GaInAsSb in R3m, #160, tellurium on the arsenic site (TeAs) (next to 1 Ga and 3 In), 12.5% Te-doped by PBE => D(E) averaged from about 0.4 eV below to about 0.4 eV above E_F 0.112 states/eV per atom
Ge3Si in P63mc, (10-10) surface, 3.4 Å film, hydrogen-capped by PET-OMAD-S (machine-learned potential) => γ (relative to bulk and molecular H2) 0.224 J/m2
niobium mononitride (NbN) in I41md, #109, (110) face, film thickness 7.2 Å by HSE06@PBE => ionisation energy 2.80 eV
palladium (Pd), (001) face, film thickness 15.5 Å by rVV10 (remark: doubtful: it includes the strain energy of another functional's geometry) => surface energy γ 1.72 J/m2 [expt.: Pd (fcc, Fm-3m): mean surface energy = 2.1 J/m²]
SiGe in P-3m1, #164, neutral antisite germanium on the silicon sublattice (GeSi), 36-atom simulation cell, Si-rich chemical potentials by PBE (remark: doubtful) => E_form -0.09 eV
alpha-PbO2 in Pbcn by PBEsol => a 5.066 angstrom, b-axis lattice constant 5.931 angstrom, c-axis lattice parameter 5.478 angstrom [expt.: a = 4.948, b = 5.951, c = 5.497 Å (diffraction, on the paper's own axes)]
HfNbN2 (hafnium niobium nitride) in C2/m, #12, (010) face, film thickness 6.1 Å by r2SCAN => E_vac − E_F 3.98 eV
Ti3NbN4 (titanium niobium nitride) in P4/mmm, #123, neutral missing nitrogen atom (VN) (next to 4 Nb and 2 Ti), 32-site supercell by r2SCAN => D(E) averaged from about 0.4 eV below to about 0.4 eV above E_F 0.428 states/eV per atom
C40 niobium disilicide by r2SCAN => D(E) averaged from about 0.4 eV below to about 0.4 eV above E_F 0.304 states/eV per atom
NbMoSe4 (niobium molybdenum selenide) in Pmma, #51 by r2SCAN+D3(BJ) (remark: doubtful) => D(E) averaged from about 0.4 eV below to about 0.4 eV above E_F 0.467 states/eV per atom
Mo2GeSi3 in Amm2 by LDA (remark: doubtful: it includes the strain energy of another functional's geometry) => formation energy per atom -0.48 eV atom⁻¹
Ti2SeS3, freestanding sheet by PBE => CBM depth below vacuum 5.83 eV
intermetallic NiCuAl(110) in F-43m, #216, film thickness 7.9 Å by PBE => average distance from each atom to its closest neighbor 2.368 angstrom, extent of the slab's atomic coordinates along the surface normal 6.087 angstrom, minimum distance between any two atoms 2.339 angstrom
lithium metagermanate (Li2GeO3) in Cmc21, #36, (100) face, film thickness 4.8 Å by rigid-ion Morse (force field) => surface energy γ 0.72 J/m2
intermetallic CoRu(001) in Cmcm, #63, film thickness 11.7 Å by PBEsol => D(E) averaged from about 0.2 eV below to about 0.2 eV above E_F 1.432 states/eV per atom, spin polarization ratio near the Fermi energy -0.73 %, largest local magnetic moment (spin contribution) 1.274 Bohr magnetons
InGaO2 (indium gallium oxide) in R3m, #160, freestanding sheet, thickness 1 layer by PBE+D3(BJ) => energy of cleavage 0.43 J/m2
Cu3Pt in Pm-3m, (111) surface, 4.2 Å film by PBEsol => average distance from each atom to its closest neighbor 2.526 angstrom, extent of the slab's atomic coordinates along the surface normal 2.144 angstrom, minimum distance between any two atoms 2.518 angstrom
Hf2Zr2C3 (hafnium zirconium carbide) in R3m, #160 by PET-MAD-S 1.6 (machine-learned potential) => B_0 134 GPa
WMoSeTe3 in P3m1, neutral Te vacancy (site 3 of 3), 24-atom cell by rev-vdW-DF2 => mean outward displacement of first-shell atoms from the defect site -0.196 angstrom, maximum atomic displacement in the host lattice 0.250 angstrom
HfZr2Se6 (hafnium zirconium selenide) in P-1, #2, bismuth on the hafnium site (BiHf), site fraction 1/4 by PBE+D3(BJ) (remark: doubtful) => substitutional energy 3.55 eV
AlF3 in Cmcm, Pb substituting for Al (site 1 of 2), 1 in 6 by PBEsol => total spin magnetic moment of the cell 1 Bohr magnetons, largest local magnetic moment (spin contribution) 0.319 Bohr magnetons
tantalum disilicide (TaSi2), (0001)-oriented film, thickness ≈ 9 Å, As substituted for the outermost Si by PBEsol => average distance from each atom to its closest neighbor 2.594 angstrom, separation of the outermost nuclei along the surface normal 7.062 angstrom, nearest-neighbor distance between a substituted site and the rest of the film 2.736 angstrom
Li2CuMoWO8 in P1 by PBE => B_0 69 GPa
Zn2SeTe(11-20) in P3m1, #156, film thickness 6.3 Å by r2SCAN+D3(BJ) => CBM depth below vacuum 3.32 eV